First-principles data

AM05, Reuss's bound, as under hydrostatic pressure gives LaPO4 (space group P21/c) a bulk modulus of 104 GPa. Measurements on it find a bulk modulus of 117 GPa (polycrystal). r²SCANh gives MgSiO3 ilmenite a bulk modulus of 218 GPa. In the lab, it shows a bulk modulus of 210 GPa (ilmenite). MS2 predicts that InNbO4 (space group P2/c) has a bulk modulus of 176 GPa. Measurements on InNbO4 (P2/c) find a bulk modulus of 179 GPa (wolframite). HSE06 predicts that cubic CdS (space group F-43m) has a bulk modulus of 59 GPa. As measured, CdS (P63mc) has a bulk modulus of 62 GPa. GGA-PBE gives rhombohedral LaAlO3 a bulk modulus of 180 GPa. Experiment gives it a bulk modulus of 190 GPa. r²SCAN, Reuss's bound at 300 K predicts that NaLiHSiB3O8 (space group P21/c) has a bulk modulus of 52 GPa. OFR2 gives awaruite (FeNi3) a bulk modulus of 229 GPa. PBEsol, Reuss's bound at 300 K, on the crystal relaxed again in that predicts that Be (space group P6_3/mmc) has a bulk modulus of 117 GPa. Experiment gives it a bulk modulus of 110 GPa (hcp).